Calculated properties

We ran PBE on SnAl2 in Immm (at 1 GPa) and found that its cell volume per atom is 20.4 A^3/atom. When PbNb$_{2}$O$_{6}$ in R3 ((0001) biaxial strain, ε = +0.5%) is calculated with PET-OMAD-S (machine-learned potential), the cell volume per atom is 13.7 A^3/atom. Experimentally, unstrained PbNb2O6 (R3m) has a volume of 13.62 Å³/atom (diffraction). We ran PBE on cubic Ag2O in Pn-3m and found that its cell volume per atom is 18.5 A^3/atom. Experimentally, it has a volume of 17.98 Å³/atom (diffraction). When SnSi$_{5}$Ge$_{6}$ in C2 (uniaxial [010] strain of +3%) is calculated with AM05, the cell volume per atom is 22.9 A^3/atom. We ran LDA on Ge$_{2}$STe in P4/nmm (under 3 GPa pressure) and found that its cell volume per atom is 21.3 A^3/atom. When GeSSe in P2/m is calculated with PBE+D3(BJ), the cell volume per atom is 20.8 A^3/atom. When Pb$_{2}$BiTaO$_{6}$ in P4/mmm is calculated with LDA, the cell volume per atom is 14.6 A^3/atom. We ran SevenNet-0 (machine-learned potential) on TiCrCo$_{2}$Sb$_{2}$ in R3m and found that its cell volume per atom is 17.1 A^3/atom. We ran r²SCAN+rVV10 on 1T-HfSe$_{2}$ ((0001) biaxial strain, ε = -3%) and found that its cell volume per atom is 24.0 A^3/atom. We ran PBEsol on CdCO in I2$_{1}$2$_{1}$2$_{1}$ ((001) biaxial strain, ε = +1%) and found that its cell volume per atom is 17.5 A^3/atom. When Co$_{2}$NiSi$_{6}$ in I4/mmm ((110) biaxial strain, ε = +0.8%) is calculated with GFN1-xTB (tight binding), the cell volume per atom is 14.1 A^3/atom. We ran r²SCAN on NbTi$_{2}$W$_{3}$N$_{6}$ in P3m1 and found that its cell volume per atom is 10.1 A^3/atom. We ran PET-OMat-S (machine-learned potential) on Ti$_{2}$PtCo in P4/mmm and found that its cell volume per atom is 14.6 A^3/atom. We ran PBEsol on Pb$_{6}$Se$_{3}$TeS$_{2}$ in P2 and found that its cell volume per atom is 28.4 A^3/atom. We ran PBEsol on Co$_{3}$Pt$_{2}$ in C2/m and found that its cell volume per atom is 12.4 A^3/atom. We ran PBEsol on HfPtSe$_{2}$Te$_{2}$ in P2/m (under 3 GPa pressure) and found that its cell volume per atom is 22.7 A^3/atom.